IrCuSi2 (P21)
functional: r2SCAN
cell volume per atom: 13.3 Å^3/atom

Y2Ti2Si3 (I213)
functional: r2SCAN
cell volume per atom: 19.1 Å^3/atom

PbSnPo2 (R-3m)
functional: r²SCAN+rVV10
cell volume per atom: 35.1 Å^3/atom

CaCdSe2 (Pmn21)
functional: r2SCAN
cell volume per atom: 27.6 Å^3/atom

GeTeS4 (P1)
functional: r²SCAN+rVV10
cell volume per atom: 27.3 Å^3/atom

In3Ti2N5 (P3)
functional: r2SCAN
cell volume per atom: 13.2 Å^3/atom

Co6B (P21/m)
functional: r2SCAN
cell volume per atom: 10.1 Å^3/atom

gamma-Ge3N4 (Fd-3m)
functional: r2SCAN
cell volume per atom: 9.9 Å^3/atom

RhHfO2(BO3) (Pc)
functional: r2SCAN
cell volume per atom: 9.7 Å^3/atom

Ga2V4S7 (R3m)
functional: r2SCAN
cell volume per atom: 18.4 Å^3/atom

K4CuSb3 (I212121)
functional: r2SCAN
cell volume per atom: 36.1 Å^3/atom

AgInS2 (Pnma)
functional: r2SCAN
cell volume per atom: 21.1 Å^3/atom
measured: AgInS2 (R-3m): volume = 19.76 Å³/atom (diffraction)

Cu3Mn4VTe8 (P-42m)
functional: r²SCAN+rVV10
cell volume per atom: 26.4 Å^3/atom

Li3Mn8Al5 (I4/mmm)
functional: r2SCAN
cell volume per atom: 14.3 Å^3/atom

HfNbNi2 (R-3m)
functional: r2SCAN
cell volume per atom: 14.8 Å^3/atom

CuWO3 (C2/m)
functional: r2SCAN
cell volume per atom: 12.9 Å^3/atom

InSnBSe5 (P-1)
functional: r²SCAN+rVV10
cell volume per atom: 25.0 Å^3/atom

YNiRuIrPdZn (P4/nmm)
functional: r2SCAN
cell volume per atom: 16.2 Å^3/atom

Pb2SbF (R-3m)
functional: r²SCAN+rVV10
cell volume per atom: 25.4 Å^3/atom

Sb4Se3 (R-3m)
functional: optB86b-vdW
cell volume per atom: 28.2 Å^3/atom

LiCuO2 (C2/m)
functional: r²SCAN+U+rVV10
cell volume per atom: 9.1 Å^3/atom

TaGe9 (P-31m)
functional: r2SCAN
cell volume per atom: 19.8 Å^3/atom

Sr3LaWN5 (P1)
functional: r2SCAN
cell volume per atom: 16.8 Å^3/atom

Zn2SeS (Pna21)
functional: r²SCAN+rVV10
cell volume per atom: 20.9 Å^3/atom